compound  space group  system  experiment  method  remark  highest optical phonon frequency at Γ [cm-1]
Si4TaTi2W4Zr  Amm2, orthorhombic  -  -  DFT (PBEsol)  without LO-TO splitting  462
HgNiC4N4S4  I-4  -  -  MACE-MPA-0 (machine-learned potential)  without LO-TO splitting  2152
orthorhombic Se2Si  -  +3% (001) biaxial strain, out-of-plane dimension fixed  unstrained Se2Si (bulk chain structure of edge-sharing tetrahedra, Ibam): highest zone-centre phonon 515 cm⁻¹ (Raman)  r2SCAN+D3(BJ)  without LO-TO splitting  509
MgLi2SnS4  P-42m  -  -  PET-OMAD-S (machine-learned potential)  without LO-TO splitting  390
Ag2IrMo2Pt3  Pmm2, orthorhombic  -  -  DFT (PBEsol)  without LO-TO splitting  218
Cd7Cu  Cmmm  -  -  DFT (r2SCAN)  without LO-TO splitting  154
Ca2CoO6Zn  C2/m, monoclinic  -  -  PET-OMat-S (machine-learned potential)  without LO-TO splitting  596
Fe5Zn  Cmmm, orthorhombic  -  -  MACE-MPA-0 (machine-learned potential)  without LO-TO splitting  275